{"formula": "CuIn2", "sg": "Fm-3m", "xc": "LDA", "density of states within about 0.4 eV of the Fermi energy [states/eV per atom]": 0.312}
{"formula": "trigonal Nb4TiMo", "sg": "#164", "xc": "r2SCAN", "average volume per atom [Å³ per atom]": 17.3}
{"formula": "tetragonal InGaSbP", "sg": "#129", "xc": "HSE06", "remark": "doubtful", "density of states within about 0.2 eV of the Fermi energy [states/eV per atom]": 0.358}
{"formula": "tetragonal Lu3O4Br", "sg": "#123", "xc": "r2SCAN", "lowest zone-center optical phonon frequency (negative if imaginary) [cm^-1]": -48.27, "average high-frequency dielectric constant": 4.152, "directionally averaged long-wavelength refractive index": 2.038, "linear birefringence (e-ray index minus o-ray index)": -0.172}
{"formula": "tetragonal LuGe2NbO8", "sg": "#82", "xc": "r2SCAN", "ΔE_f [eV atom⁻¹]": -2.56}
{"formula": "triclinic Cu2Hg2Sc2TeS5", "sg": "#1", "xc": "PET-OMAD-S (machine-learned potential)", "bulk modulus B [GPa]": 61}
{"formula": "SnSi3Ge6", "sg": "Cm", "xc": "TASK", "calculated band gap [eV]": 0.84}
{"formula": "MgScTi", "sg": "I4mm", "xc": "PBEsol", "remark": "without LO-TO splitting", "maximum zone-center phonon frequency (no LO-TO splitting) [cm^-1]": 255}
{"formula": "rhombohedral Cs2RbNa3As2", "sg": "#166", "xc": "SevenNet-l3i5 (machine-learned potential)", "Hill shear modulus [GPa]": 4.98, "Hill-averaged Young's modulus [GPa]": 13.10, "c11 [GPa]": 17.94, "c12 [GPa]": 6.16, "c13 [GPa]": 8.24, "c33 [GPa]": 29.71}
{"formula": "CsCl-type CsAu", "sg": "Pm-3m", "measured": "volume 38.71 Å³/atom (diffraction)", "xc": "PET-MAD-S 1.6 (machine-learned potential)", "average volume per atom [Å³ per atom]": 38.5}
{"formula": "hexagonal HgO", "case": "uniaxial strain ∥ [0001]: +0.8%", "measured": "unstrained HgO (Pnma): band gap 2.19 eV (photoconductivity)", "xc": "HSE06+D3", "remark": "doubtful: two programs disagree under rVV10", "calculated band gap [eV]": 2.69}
{"formula": "trigonal Hf2Ti2P", "sg": "#164", "xc": "HSE06", "remark": "without LO-TO splitting", "maximum zone-center phonon frequency (no LO-TO splitting) [cm^-1]": 395}
{"formula": "tetragonal RuAl5", "sg": "#123", "xc": "r2SCAN+rVV10", "density of states within about 0.2 eV of the Fermi energy [states/eV per atom]": 0.274, "intraband plasma frequency ω_p (isotropic average) [eV]": 6.379, "unscreened plasma energy in the basal plane [eV]": 6.887, "c-axis Drude plasma frequency [eV]": 5.215, "(ρλ)_avg over directions [10⁻¹⁶ Ω m²]": 12.39, "(ρλ)_ab [10⁻¹⁶ Ω m²]": 11.07}
{"formula": "orthorhombic In2Ga2AsSb3", "sg": "#25", "case": "(100) plane strained biaxially by +2%, remaining dimensions unchanged", "xc": "SG4", "remark": "without LO-TO splitting", "maximum zone-center phonon frequency (no LO-TO splitting) [cm^-1]": 213}
{"formula": "hR24-WB3", "xc": "PET-MAD-S 1.6 (machine-learned potential)", "lowest zone-center optical phonon frequency (negative if imaginary) [cm^-1]": 178.9}
{"formula": "Sn2S2SeTe", "sg": "P3m1", "case": "-1% uniaxial strain along [1-100]", "xc": "r2SCAN+D3(BJ)", "average volume per atom [Å³ per atom]": 25.8}